Calculated properties

[PBEsol] antifluorite K2S: cell parameter a = 7.344 Å, volumetric mass density = 1.849 g/cc, ⟨dNN⟩ = 3.180 Å, min. K–1NN distance = 3.180 Å, longest K bond length in the first coordination shell = 3.180 Å [experiment: a = 7.406 Å (anti-fluorite, 298 K), density = 1.74 g/cm³ (cubic, 298 K)]
[r2SCAN] TaMo2 (I4/mmm): phonon-limited basal-plane resistivity at 300 K = 3.896 μΩ cm, c-axis electron-phonon resistivity at 300 K = 4.744 μΩ cm, λe-ph = 0.189, mean free path of electrons at 300 K = 23.67 nm
[r2SCAN+D4] K7NaS4 (P-43m) (remark: doubtful): mh* (harmonic average over directions) = 3.347 m₀
[vdW-DF-cx] KLiTe (P4/nmm), uniaxial strain ∥ [001]: -1%: E_strain = 0.256 meV per atom, applied uniaxial stress (σ > 0 for tension) = -0.265 GPa
[PET-OMat-S (machine-learned potential)] PtSnO2 (R-3m): mean atomic volume = 15.1 Å³ per atom
[PBEsol] cubic BaF2 (Fm-3m), -1.2% uniaxial strain along [001] (remark: without LO-TO splitting): highest phonon wavenumber at q = 0 (without LO–TO splitting) = 248 cm-1 [experiment: unstrained BaF2 (fluorite, Fm-3m): highest zone-centre phonon = 240.9 cm⁻¹ (single crystal, 300 K, Raman spectroscopy)]
[r2SCAN] Pt2Al3 (P-3m1): density of electronic states g(E) within roughly 0.2 eV on either side of the Fermi level = 0.164 states/eV per atom, Drude ħω_p (rms average over x, y and z) = 5.571 eV, Drude ħω_p (ab-plane component) = 6.093 eV, bare c-axis plasma frequency ωp,c = 4.343 eV, mean ρ0 × λ over crystal directions = 17.03 10⁻¹⁶ Ω m², basal-plane ρλ = 14.22 10⁻¹⁶ Ω m²
[r2SCAN+SOC] Ta2WN3 (P-62m): ρ0λ along c = 8.659 10⁻¹⁶ Ω m²
[rSCAN] Sc4SN3 (Pm-3m): density of electronic states g(E) within roughly 0.4 eV on either side of the Fermi level = 0.143 states/eV per atom
[LDA] AlScIn2N4 (R-3m): formation enthalpy = -0.91 eV/atom
[HSE06] MgBeSe2 (P3m1): calculated min. direct gap = 3.683 eV
[HSE06] In2GaN3 (P-3m1), on the lattice of Sc2GaN3: calculated bandgap energy = 2.21 eV
[PET-OMAD-S (machine-learned potential)] Cu3Au-type PtCu3: incompressibility = 185 GPa
[PBEsol] rhombohedral NaN3, at 5 GPa (remark: without LO-TO splitting): highest phonon wavenumber at q = 0 (without LO–TO splitting) = 2317 cm-1
[PBEsol] Tl (P63/mmc): second-order elastic constant C13 = 29.74 GPa, second-order elastic constant C33 = 60.65 GPa, second-order elastic constant C44 = 9.62 GPa, Hill-averaged Poisson ratio = 0.422, speed of sound (longitudinal, polycrystalline) = 1.918 km/s, polycrystalline transverse sound velocity = 0.705 km/s [experiment: C13 = 29 GPa (hexagonal, single crystal, 298 K, adiabatic), C33 = 54.9 GPa (α-Tl, hcp), C44 = 7.26 GPa (single crystal, 300 K), Poisson's ratio = 0.45 (α-Tl, hcp), longitudinal speed of sound = 1.63 km/s (hcp), transverse speed of sound = 480 m/s, or 0.48 km/s]
[PBEsol on HSE06 bands+SOC] 2H-SnS2 (P-3m1), -1% biaxial strain parallel to (0001): one-third of the trace of the electron mobility tensor at 300 K = 73.74 cm² V⁻¹ s⁻¹, average electron mobility μe parallel to the strain plane at 300 K = 80.20 cm² V⁻¹ s⁻¹, electron mobility perpendicular to the strained plane at 300 K = 60.80 cm² V⁻¹ s⁻¹, μp at 300 K (isotropic average) = 12.29 cm² V⁻¹ s⁻¹, average μh in the strain plane at 300 K = 7.510 cm² V⁻¹ s⁻¹, out-of-plane hole mobility at 300 K (normal to the strain plane) = 21.84 cm² V⁻¹ s⁻¹ [experiment: unstrained SnS2 (P-3m1): electron mobility = 50 cm²/(V s) (single crystal)]